Calculated properties

formula, space group, system, theory, V/N [Å³/atom], observed
Bi2O2Te, I4/mmm, -1.6% biaxial strain parallel to (001), HSE06, 20, -
alpha-GeTe, R3m, +2% uniaxial strain along [11-20], MS0, 26, unstrained GeTe (Fm-3m): volume = 26.81 Å³/atom (diffraction)
NiMg2O3, Immm, under uniaxial strain of -0.5% in the [100] direction, PBEsol, 9, -
CrRb2F5, P4/mmm, +1.5% biaxial strain parallel to (001), PET-OMat-S+D3(BJ) (machine-learned potential), 20, unstrained CrRb2F5 (Pnma): volume = 16.11 Å³/atom (diffraction)
InAl4P3Se3, Pmm2, -, r2SCAN+D3(BJ)-ATM, 23, -
SnSi3, P3m1, under uniaxial strain of -2% in the [0001] direction, r2SCAN, 23, -
Ta2Ca2O7, Fd-3m, -, r2SCAN+SOC, 13, volume = 12.67 Å³/atom (diffraction)
ZnCo4, I4/m, -, PBEsol, 11, -
Rh2Y2Mg, Immm, under 1.5 GPa pressure, rMS-RPBEl, 21, -
TaCr2, Fd-3m, -, LDA+SOC, 13, TaCr2 (P63/mmc): volume = 14.11 Å³/atom (diffraction)
CaCu2SiS3Se, Cm, -, PET-MAD-S 1.6+D3(BJ) (machine-learned potential), 20, -
Co3Si, P63/mmc, under uniaxial strain of +1.2% in the [0001] direction, HSE06, 10, -
Ra2SeF2, I4/mmm, -, PBEsol+D4+SOC, 25, -
Au2ScSb, I4/mmm, -, LDA, 19, -
Mo4Ru, I4/m, -, r2SCAN+SOC, 15, -
SiGe4C, P3m1, under 4.5 GPa pressure, PBEsol, 18, -
Zn2Hg3CdSe6, Cm, -, Stillinger-Weber (force field), 26, -
rock-salt CdS, Fm-3m, -, r2SCAN+SOC, 20, CdS (F-43m): volume = 24.81 Å³/atom (diffraction)
Si-III, -, +1% biaxial strain parallel to (111), MS1, 19, unstrained Si (Ia-3): volume = 18.26 Å³/atom (diffraction)
SnCaTe2, P4/mmm, -, PBEsol, 31, -
HgCd5Te6, P3m1, -, r2SCAN, 35, -
BeS, P63/mmc, -, optB86b-vdW, 12, -
AlInP2, P-4m2, +1.5% biaxial strain parallel to (100), PET-MAD-S 1.6 (machine-learned potential), 23, -
Pt3Pd3La4Ca2, I4/mmm, -, HSE06, 24, -